Within hybrid DFT (HSE06), Sc3AlN4 in Pm-3m (-1.5% uniaxial strain along [001]) is found to have a calculated direct gap E$_g$,dir of 1.380 eV, an energy difference ΔE with respect to the unstrained lattice of 2.937 meV per atom and a tension-positive uniaxial stress of -5.867 GPa.

Ag2HgSiS4 in I-42m was studied in hybrid DFT (HSE06), where its calculated direct gap E$_g$,dir equals 1.745 eV and its hole effective mass m$_h$* harmonically averaged over directions equals 1.070 mₑ.

Within hybrid DFT (HSE06), YAl$_2$N$_3$ in Cmc2$_1$ (at the lattice parameters of InAl$_2$N$_3$) is found to have a calculated direct gap E$_g$,dir of 3.971 eV.

HfSiO4 in I41/amd was studied in mBJ, where its calculated direct gap E$_g$,dir equals 7.382 eV.

Y$_2$ScInN$_4$ in Cmmm (under 2.5 GPa pressure) was studied in SCAN, where its calculated direct gap E$_g$,dir equals 1.267 eV.

Experimentally, Y2O3 (Ia-3) has a band gap of 5.6 eV (approximate value). Within hybrid DFT (HSE06), cubic yttrium oxide is found to have a calculated direct gap E$_g$,dir of 5.716 eV.

Within M06-SX, Zn$_2$ScGa$_3$O$_8$ in R$\bar{3}$m (at the lattice parameters of Zn$_2$AlGa$_3$O$_8$) is found to have a calculated direct gap E$_g$,dir of 5.303 eV.

Zn3SnTe4 in I-42m was studied in hybrid DFT (HSE06), where its calculated direct gap E$_g$,dir equals 1.723 eV.

Within SG4, CaSn$_2$Se$_3$ in Immm is found to have a calculated direct gap E$_g$,dir of 0.606 eV.

MgLa2TiO6 in C2/m (+2.4% uniaxial strain along [001]) was studied in DFT-PBEsol, where its calculated direct gap E$_g$,dir equals 3.273 eV.

Within optB88-vdW, SnSiO4 in I-4 (at 2.5 GPa) is found to have a calculated direct gap E$_g$,dir of 3.441 eV.

In the lab, unstrained BAs (zinc blende, F-43m) shows a smallest direct gap of 4.12 eV (300 K, spectroscopic ellipsometry). Within CAM-B3LYP, wurtzite BAs in P63mc (-4.5% uniaxial strain along [0001], other dimensions held) is found to have a calculated direct gap E$_g$,dir of 5.517 eV.